With PBE, we obtain for monoclinic AlGa$_2$LuO$_6$ (Cm) (remark: doubtful) a hole effective mass m$_h$* harmonically averaged over directions of 2.622 m_0.
With LDA, we obtain for orthorhombic LiYS$_2$O$_8$ (Amm2) a hole effective mass m$_h$* harmonically averaged over directions of 2.485 m_0.
Calculations on tetragonal Al$_2$FeLaO$_6$ (I$\bar{4}$2m) with PBEsol (remark: not the ground state) yield a hole effective mass m$_h$* harmonically averaged over directions of 0.895 m_0 and a maximum spin magnetic moment on a single atom of 3.703 μ_B.
Calculations on rhombohedral RuLaSr$_2$O$_6$ (R$\bar{3}$) (ε$_{biax}$ = +3% in the (11$\bar{2}$0) plane) with PBE (remark: doubtful) yield a hole effective mass m$_h$* harmonically averaged over directions of 2.949 m_0.
Calculations on trigonal lutetium scandium oxide (P3m1) with LDA yield a hole effective mass m$_h$* harmonically averaged over directions of 0.766 m_0.
With PBE, we obtain for rhombohedral ZnMg$_6$S$_7$ (R$\bar{3}$m) (uniaxial [0001] strain of +1.5%, laterally clamped) a hole effective mass m$_h$* harmonically averaged over directions of 1.015 m_0, a total energy per atom referenced to zero strain of 1.720 meV/atom and a stress along the uniaxial loading direction (positive for tension) of 2.175 GPa.
In experiments on unstrained TiO2 (anatase, I41/amd), the hole mass is 0.8 m_e (298 K). With PBE, we obtain for orthorhombic titania (Pnma) (ε$_{biax}$ = +1.5% in the (001) plane) (remark: doubtful) a hole effective mass m$_h$* harmonically averaged over directions of 2.061 m_0.
With LDA, we obtain for rock-salt silver(I) chloride (Fm$\bar{3}$m) a hole effective mass m$_h$* harmonically averaged over directions of 0.623 m_0.
Calculations on monoclinic ScCdS$_2$Cl (P2/m) with r²SCAN yield a hole effective mass m$_h$* harmonically averaged over directions of 0.552 m_0.
With revPBE, we obtain for a 2D form of MnPbCl$_2$I$_2$ a hole effective mass m$_h$* harmonically averaged over directions of 1.998 m_0 and a maximum spin magnetic moment on a single atom of 4.330 μ_B.
Calculations on monoclinic ordered Sc$_{0.5}$In$_{0.5}$N (C2/m) (ε$_{biax}$ = -2.25% in the (001) plane) with r²SCAN yield a hole effective mass m$_h$* harmonically averaged over directions of 0.538 m_0.
Calculations on tetragonal ordered In$_{0.75}$Ga$_{0.25}$Te (I422) (ε$_{biax}$ = +4.5% in the (001) plane) with PBE (remark: doubtful: the gap is so narrow that the bands may be inverted) yield a hole effective mass m$_h$* harmonically averaged over directions of 0.457 m_0.
With r2SCAN+SOC, we obtain for cubic TiSnPb$_2$O$_6$ (Fm$\bar{3}$m) (ε$_{biax}$ = -2.25% in the (001) plane) a hole effective mass m$_h$* harmonically averaged over directions of 0.485 m_0, a total energy per atom referenced to zero strain of 14.28 meV/atom and a ⟨σ$_∥$⟩ (tension positive) of -8.268 GPa.
As measured, unstrained Fe3PO7 (rhombohedral, non-centrosymmetric, R3m) has an ordered moment of 4.3 μB (powder, for Fe). With LDA+U, we obtain for grattarolaite (Fe$_3$PO$_7$) (ε$_{biax}$ = +2.4% in the (0001) plane) (remark: not the ground state) a hole effective mass m$_h$* harmonically averaged over directions of 2.154 m_0 and a maximum spin magnetic moment on a single atom of 4.292 μ_B.
With PBE+D3, we obtain for trigonal HgPbTe$_2$ (P3m1) (remark: doubtful: the gap is so narrow that the bands may be inverted) a hole effective mass m$_h$* harmonically averaged over directions of 0.382 m_0.
Calculations on rhombohedral Mg$_3$PbS$_4$ (R3m) (at 4 gigapascals) with PBE (remark: doubtful) yield a hole effective mass m$_h$* harmonically averaged over directions of 1.992 m_0.